Simulation summary

At the GLLB-SC level, tetragonal CdAs2 (#98) (ε_biax = -0.8% in the (100) plane) shows a m_e* of 0.10 m_e. Measurements on unstrained CdAs2 (I4122) find an electron mass of 0.2 m_e.
According to DFT (PBEsol), hexagonal LaAu (#194) (same cell size and shape as LaPt) has an average DOS within approximately ±0.2 eV of the Fermi level of 1.231 states/eV per atom and a Fermi velocity averaged over the Fermi surface of 3.039 10⁵ m/s.
At the r2SCAN meta-GGA level, rhombohedral ordered PbHgSe0.5Te1.5 (#166) shows a formation energy from the elements of -0.25 eV/atom.
At the r2SCAN meta-GGA level, VAu2 (C2/m) shows an average DOS within approximately ±0.4 eV of the Fermi level of 0.774 states/eV per atom.
At the CHGNet 0.3.0 (machine-learned potential) level, BaRhSi (P213) (-2% biaxial strain in the (110) plane) shows a cell volume per atom of 24.5 Å³ per atom.
At the DFT-LDA level, N (P21) (remark: doubtful) shows a calculated E_g of 6.29 eV. Experimentally, N2 (Pa-3) has an optical gap of 8.5 eV (film, 6 K, VUV absorption).
According to MACE-MPA-0 (machine-learned potential), tetragonal MgMn2B2 (#139) (remark: without LO-TO splitting) has a maximum zone-center phonon frequency (no LO-TO splitting) of 495 1/cm.
According to r2SCAN meta-GGA, cubic Ru3Ge (#225) (same cell size and shape as Co3Ge) has an average nearest-neighbor distance of 2.447 Å and an average distance from the Ru site to its 8 nearest neighbors of 2.447 Å.
According to r²SCAN+SOC, tetragonal BaPt2As (#122) has an average DOS within approximately ±0.2 eV of the Fermi level of 0.312 states/eV per atom.
According to DFT (PBEsol), cubic CaIn (#221) (same cell size and shape as CaLi) has a single-crystal elastic constant C44 of 26.63 GPa, a polycrystalline P-wave velocity of 3.211 km/s, a S-wave velocity of the polycrystalline material of 1.913 km/s and a Debye characteristic temperature from elastic data of 201.7 K.
According to HSE12, monoclinic ordered Ba0.5Ca0.5Al2O4 (#6) has a calculated E_g of 6.49 eV.
According to r²SCAN+rVV10, tetragonal Ba2AgIn4Al3 (#115) has a formation energy from the elements of -0.38 eV/atom.
At the OFR2 level, trigonal Cd3Se2Te (#156) shows a calculated E_g of 0.34 eV.
At the r2SCAN meta-GGA level, Y3Rh2Pt (P4/mmm) (on the lattice of Sc3Rh2Pt) (remark: doubtful) shows an average DOS within approximately ±0.2 eV of the Fermi level of 0.368 states/eV per atom.
At the rVV10 level, triclinic PdSe2Br6 (#2) shows a cell volume per atom of 30.6 Å³ per atom.
According to r2SCAN meta-GGA, orthorhombic Ta5Al (#65) (uniaxial [010] strain of +1.5%) has an average DOS within approximately ±0.2 eV of the Fermi level of 0.941 states/eV per atom, an elastic strain energy of 2.009 meV atom⁻¹ and a stress along the uniaxial loading direction (positive for tension) of 2.612 GPa.
At the N12 level, stannite-type Cu2ZnGeTe4 (ε_biax = -0.5% in the (110) plane) shows a calculated E_g of 0.00 eV.
At the r2SCAN meta-GGA level, B4NPSb2 (R3m) shows a cell volume per atom of 13.7 Å³ per atom.
According to PBEsol+DMFT, W5Ni (Cmmm) has a maximum long-time d-shell magnetic moment in the paramagnetic phase of 0.089 μB, a largest instantaneous d-electron local moment of 1.072 μB and an effective mass enhancement of 1.092.
At the PET-OMAD-S (machine-learned potential) level, rhombohedral GaH3 (#167) (external pressure of 10 GPa) shows a cell volume per atom of 7.0 Å³ per atom.
According to MACE-MPA-0 (machine-learned potential), tetragonal ordered Mg0.4Hg0.4Zn0.2Te (#119) has a VRH shear modulus G of 14.17 GPa, a polycrystalline Young's modulus (Hill) of 37.60 GPa, a single-crystal elastic constant C11 of 59.96 GPa, a single-crystal elastic constant C12 of 18.20 GPa, a single-crystal elastic constant C13 of 30.40 GPa and a single-crystal elastic constant C33 of 48.31 GPa.
According to TASK, orthorhombic Ga2STe2 (#44) (ε_biax = -0.75% in the (100) plane) has a m_e* of 0.33 m_e.
According to HSE06 hybrid DFT, monoclinic Pb5SnS5Se (#6) has a calculated min. direct gap of 0.277 eV.
At the HISS level, Fe4Pt3Ni (C2/m) shows a calculated E_g of 0.00 eV.